gallium phosphide [No. 166], biaxially strained by +3.6% in the (0001) plane; DFT-PBE; atomic volume: 23 Å³ per atom; vs measured: unstrained GaP (F-43m): volume 20.24 Å³/atom (diffraction)
rhombohedral AlBiO3 [No. 161]; PET-MAD-S 1.6 (machine-learned potential); atomic volume: 11 Å³ per atom
CrMoN2 [Cm]; MACE-MPA-0 (machine-learned potential); atomic volume: 9 Å³ per atom
sulfur [No. 152]; DFT-PBEsol; atomic volume: 25 Å³ per atom; vs measured: S (Fddd): volume 25.32 Å³/atom (diffraction)
Li2CaSiO4 [I-42m], at 5 GPa; PET-MAD-S 1.6 (machine-learned potential); atomic volume: 10 Å³ per atom; vs measured: Li2CaSiO4 (I-42m) at ambient pressure: volume 10.33 Å³/atom (diffraction)
Zn4Sb2S [No. 123]; DFT (LDA); atomic volume: 21 Å³ per atom
Al4Ni3Pt [No. 6]; DFT-PBEsol; atomic volume: 13 Å³ per atom
TiMo [C2/m]; DFT (LDA); atomic volume: 15 Å³ per atom